Calculated properties

compound, symmetry, functional, volume per atom [Å³/atom], measured
cubic SmZn5, "F-43m, no. 216", PBE, 18.2, SmZn5 (P6/mmm): volume = 17.68 Å³/atom (diffraction)
tetragonal Rb3Mn2Cl7, "I4/mmm, no. 139", r²SCAN+U+rVV10, 27.5, volume = 28.21 Å³/atom (diffraction)